First-principles data

Ge₃O₈Si (C2, monoclinic), neutral native O interstitial (Oᵢ), 24-site supercell by DFT (r2SCAN) -> theoretical widest gap near the Fermi level 3.674 eV, theoretical gap between filled and empty levels 3.674 eV
Br₆CaTh (Pmma, orthorhombic) by rev-vdW-DF2 -> theoretical widest gap near the Fermi level 2.150 eV, theoretical gap between filled and empty levels 2.150 eV
In2Si2O7 (C2/m), W substituting for Si, 16.7% W by DFT (r2SCAN) -> theoretical widest gap near the Fermi level 3.178 eV, theoretical gap between filled and empty levels 0.000 eV
cinnabar-type mercury selenide, Sn dopant on a Se site (Sn_{Se}), substitution level 1/12 by rMS-RPBEl -> theoretical widest gap near the Fermi level 0.314 eV, theoretical gap between filled and empty levels 0.314 eV [expt.: undoped HgSe (F-43m): band gap 0.0 eV (zero-gap material)]
cubic spinel zinc gallate by hybrid DFT (HSE06) -> theoretical widest gap near the Fermi level 4.383 eV, theoretical gap between filled and empty levels 4.383 eV
CCaCsFO₃ (P6̄2m, hexagonal), Ge dopant on a C site (Ge_{C}) (site 2 of 2), substitution level 1/6 by r2SCANh -> theoretical widest gap near the Fermi level 4.949 eV, theoretical gap between filled and empty levels 4.949 eV
pyrite-type GeN₂, F dopant on a N site (F_{N}), F doping level: 12.5% by DD-PBE0+SOC -> theoretical widest gap near the Fermi level 3.172 eV, theoretical gap between filled and empty levels 3.172 eV
SrV2O5 (P21/m) by r2SCAN+D3(BJ)-ATM -> theoretical widest gap near the Fermi level 2.107 eV, theoretical gap between filled and empty levels 1.132 eV
Ga₄MgO₈Zn (R3m, rhombohedral), Cd dopant on a Ga site (Cd_{Ga}) (4-fold site), substitution level 1/16 by hybrid DFT (HSE06) -> theoretical widest gap near the Fermi level 4.013 eV, theoretical gap between filled and empty levels 0.000 eV, net spin moment of the cell 1 μB, largest spin moment on one atom 0.079 μB [expt.: undoped Zn0.5Mg0.5Ga2O4 (alloy, spinel, Fd-3m): optical gap 4.75 eV (single crystal, optical absorption)]
SrRuIrO6 (P312) by HSEsol (remark: doubtful) -> theoretical widest gap near the Fermi level 1.429 eV, theoretical gap between filled and empty levels 1.429 eV, largest spin moment on one atom 1.948 μB
beta-tellurium trioxide, Al dopant on a Te site (Al_{Te}), substitution level 1/8 by DFT (r2SCAN) -> theoretical widest gap near the Fermi level 1.521 eV, theoretical gap between filled and empty levels 0.000 eV [expt.: undoped TeO3 (R-3c): optical gap 3.1 eV (at an unstated temperature, by diffuse reflectance)]
BeSe₄Zn₃ (P4̄3m, cubic) by HISS -> theoretical widest gap near the Fermi level 3.472 eV, theoretical gap between filled and empty levels 3.472 eV
KPdH (Cmcm), neutral Pd vacancy, 36-atom cell by PBEsol0 -> theoretical widest gap near the Fermi level 2.391 eV, theoretical gap between filled and empty levels 2.391 eV
Nb6Mn3O11 (P-3m1), neutral O vacancy (next to 2 Mn and 2 Nb), 40-atom cell by CAM-B3LYP (remark: not the ground state) -> theoretical widest gap near the Fermi level 3.824 eV, theoretical gap between filled and empty levels 3.824 eV, net spin moment of the cell 30 μB, largest spin moment on one atom 4.414 μB
Cl₆KNaOs (P312, trigonal), Ag dopant on a Na site (Ag_{Na}), substitution level 1/6 by DFT (PBEsol) (remark: doubtful) -> theoretical widest gap near the Fermi level 0.220 eV
Cl₆LiNa₂Tl (R3, rhombohedral), neutral Li-on-Tl antisite (Li_{Tl}), 40-site supercell by hybrid DFT (HSE06) -> theoretical widest gap near the Fermi level 3.398 eV, theoretical gap between filled and empty levels 2.769 eV
tin disulfide (R3̄m, rhombohedral), Ta dopant on a Sn site (Ta_{Sn}) (site 2 of 2), substitution level 1/12 by HSE06+D3(BJ) (remark: doubtful: a missing or small moment may come from starting with too little spin, or none) -> theoretical widest gap near the Fermi level 0.910 eV, theoretical gap between filled and empty levels 0.000 eV, net spin moment of the cell 0.000 μB, largest spin moment on one atom 0.000 μB [expt.: undoped SnS2 (P-3m1): band gap 2.2 eV (298 K, direct)]
Cd₂HgO₃ (R3̄m, rhombohedral), Tl dopant on a Cd site (Tl_{Cd}), substitution level 1/8 by hybrid DFT (HSE06) -> theoretical widest gap near the Fermi level 0.566 eV, theoretical gap between filled and empty levels 0.000 eV
Pb6SSeTe4 (P1), Sn substituting for Pb (next to 2 S and 4 Te), 1 in 18 by r2SCAN+rVV10 -> theoretical widest gap near the Fermi level 0.776 eV, theoretical gap between filled and empty levels 0.776 eV
W2Mo3S6Se4 (Cm), neutral Mo vacancy (site 1 of 3), 30-atom cell by HISS (remark: doubtful) -> theoretical widest gap near the Fermi level 0.461 eV
BaCu₂O₂ (I4₁/amd, tetragonal), Ni dopant on a Cu site (Ni_{Cu}), substitution level 1/12 by hybrid DFT (HSE06) -> theoretical widest gap near the Fermi level 2.436 eV, theoretical gap between filled and empty levels 2.436 eV, net spin moment of the cell 1 μB, largest spin moment on one atom 0.985 μB
C₂HgIKN₂ (Cmcm, orthorhombic) by hybrid DFT (HSE06) -> theoretical widest gap near the Fermi level 3.598 eV, theoretical gap between filled and empty levels 3.598 eV
La₂O₆SrZr (R3, rhombohedral), N dopant on an O site (N_{O}) (next to 1 Zr), N doping level: 16.7% by PBE0 (remark: doubtful) -> theoretical widest gap near the Fermi level 2.762 eV
B4 magnesium selenide, S dopant on a Se site (S_{Se}), S doping level: 2.78% by DFT (r2SCAN) -> theoretical widest gap near the Fermi level 3.363 eV, theoretical gap between filled and empty levels 3.363 eV [expt.: undoped MgSe (zinc blende, F-43m): band gap 4.05 eV (300 K)]
Al₇As₈Ga (Amm2, orthorhombic), neutral vacancy on the As sublattice (V_{As}) (site 3 of 5), 64-site supercell by DD-r2SCANH -> theoretical widest gap near the Fermi level 1.199 eV, net spin moment of the cell 1 μB, largest spin moment on one atom 0.149 μB
Ca2B2SiO7 (P-421m) by DSH -> theoretical widest gap near the Fermi level 9.716 eV, theoretical gap between filled and empty levels 9.716 eV
CuMnNaSe₂ (Cm, monoclinic), Ag dopant on a Cu site (Ag_{Cu}), substitution level 1/6 by DFT (PBEsol) (remark: doubtful: it relaxed to a cell whose proportions differ from the given one's by over 8%) -> theoretical widest gap near the Fermi level 0.613 eV, theoretical gap between filled and empty levels 0.613 eV
potassium astatide (Fm3̄m, cubic) by DD-RSH-CAM -> theoretical widest gap near the Fermi level 5.316 eV, theoretical gap between filled and empty levels 5.316 eV
AsBa₄ClSe₂ (P2/m, monoclinic) by DFT (r2SCAN) -> theoretical widest gap near the Fermi level 0.810 eV, theoretical gap between filled and empty levels 0.810 eV
H2Cd2O3, sheet by BLYP -> theoretical widest gap near the Fermi level 1.103 eV, theoretical gap between filled and empty levels 1.103 eV
zinc metasilicate (Ibam, orthorhombic), Co dopant on a Zn site (Co_{Zn}), substitution level 1/8 by DD-r2SCANH -> theoretical widest gap near the Fermi level 7.132 eV, theoretical gap between filled and empty levels 7.132 eV, net spin moment of the cell 3 μB, largest spin moment on one atom 2.688 μB
In5GaP3As3 (Cm), neutral In vacancy (site 3 of 5), 36-atom cell by vdW-DF-C09 -> theoretical widest gap near the Fermi level 0.232 eV, theoretical gap between filled and empty levels 0.000 eV